{"formula": "MgGeN2", "sg": "P3m1, #156", "case": "sheared by +2.25% between the [1-100] and [0001] axes", "xc": "GGA-PBEsol", "frequency of the lowest Γ-point optical mode (negative values denote imaginary frequencies) [cm^-1]": 152.7}
{"formula": "HfSi5N8", "sg": "Pm, #6", "xc": "LDA", "remark": "doubtful", "electron effective mass [m₀]": 0.98}
{"formula": "BiIn2GaO6", "sg": "R3, #146", "xc": "vdW-DF-cx", "remark": "doubtful: it includes the strain energy of another functional's geometry", "formation energy per atom [eV per atom]": -1.70}
{"formula": "NbMnN", "sg": "I-4m2, #119", "xc": "r²SCAN", "net magnetization [μ_B/atom]": 1.00}
{"formula": "fluorite-type CoSi2", "sg": "Fm-3m", "case": "+1.2% uniaxial strain along [111]", "measured": "unstrained CoSi2 (Fm-3m): volume 12.87 Å³/atom (diffraction)", "xc": "GFN1-xTB (tight binding)", "volume [Å^3/atom]": 13.7}
{"formula": "TiMn2NbO8", "sg": "Cmmm, #65", "xc": "r²SCAN", "remark": "not the ground state", "volume [Å^3/atom]": 10.4}
{"formula": "L10 PtZn", "case": "9 GPa", "xc": "PBE+SOC", "electronic density of states near the Fermi level (within about 0.2 eV) [states/eV per atom]": 0.217, "⟨vF⟩ [10⁵ m/s]": 11.02}
{"formula": "In3Na5O4", "sg": "Cmmm, #65", "xc": "GGA-PBE", "formation energy per atom [eV per atom]": -0.93}
{"formula": "Pb3Zr2TiO9", "sg": "Amm2, #38", "case": "-1.5% biaxial (001) strain at constant perpendicular cell length", "xc": "GGA-PBE", "mean NN distance [Å]": 2.058, "shortest bond length from Zr to its first coordination sphere [Å]": 1.988, "d_max from Zr to its first coordination shell [Å]": 2.258}
{"formula": "wurtzite CuI", "sg": "P63mc", "measured": "CuI (zinc blende (gamma), F-43m): highest zone-centre phonon 133.3 cm⁻¹ (single crystal, 10 K, first-order Raman scattering)", "xc": "PBE+D3(BJ)", "remark": "without LO-TO splitting", "ω_max(Γ) [cm^-1]": 156}
{"formula": "WNi", "sg": "P4/mmm, #123", "xc": "GGA-PBE", "frequency of the lowest Γ-point optical mode (negative values denote imaginary frequencies) [cm^-1]": 165.9}
{"formula": "FeNi", "sg": "P4/mmm, #123", "case": "at the lattice parameters of FePd", "xc": "GGA-PBEsol", "frequency of the lowest Γ-point optical mode (negative values denote imaginary frequencies) [cm^-1]": 144.2}
{"formula": "Ta4SnSe10", "sg": "R3m, #160", "case": "+2.4% biaxial (0001) strain at constant perpendicular cell length", "xc": "LDA", "calculated band gap [eV]": 0.00}
{"formula": "Zr2Rh4AlBi", "sg": "R-3m, #166", "xc": "GGA-PBE", "electronic density of states near the Fermi level (within about 0.2 eV) [states/eV per atom]": 0.405}
{"formula": "TaMo5", "sg": "P2/m, #10", "xc": "GGA-PBEsol", "calculated band gap [eV]": 0.00}
{"formula": "GaAl5P3As3", "sg": "Cm, #8", "xc": "GGA-PBE", "ρ_calc [g/cm3]": 3.259, "mean NN distance [Å]": 2.410, "lattice parameter a [Å]": 20.63, "lattice constant b [Å]": 3.976, "cell length c [Å]": 6.879, "lattice angle β of the conventional cell [°]": 109.4}
{"formula": "BiSbTe3", "case": "isolated sheet", "xc": "GGA-PBEsol", "conduction band minimum below the vacuum level [eV]": 4.29}
{"formula": "LiAg5Ge2", "sg": "Pm", "xc": "PET-MAD-S 1.6 (machine-learned potential)", "formation energy per atom [eV per atom]": 0.02}
{"formula": "H2GeMoO6", "sg": "R-3, #148", "case": "at the lattice parameters of H2SnMoO6", "xc": "GW (G₀W₀@PBE)", "calculated band gap [eV]": 2.05}
{"formula": "ZnGeN2", "sg": "R-3m, #166", "xc": "GGA-PBE", "electron effective mass [m₀]": 0.43}
{"formula": "LaScSi2O7", "sg": "C2", "case": "at 16 GPa", "xc": "PBE0", "calculated band gap [eV]": 7.67}
{"formula": "Ba3WS6", "sg": "Fm-3m, #225", "xc": "PET-MAD-S 1.6 (machine-learned potential)", "remark": "without LO-TO splitting", "ω_max(Γ) [cm^-1]": 462}
{"formula": "Al2PAs", "sg": "R3m", "case": "+3% biaxial strain in the (0001) plane, other dimensions held", "xc": "GFN1-xTB (tight binding)", "E_strained − E_unstrained [meV per atom]": 18.39, "mean in-plane stress (negative in compression) [GPa]": 4.245}
{"formula": "Ta3N5", "sg": "Imm2, #44", "case": "biaxially strained by -1.5% in the (001) plane", "xc": "r²SCAN", "electron effective mass [m₀]": 1.20}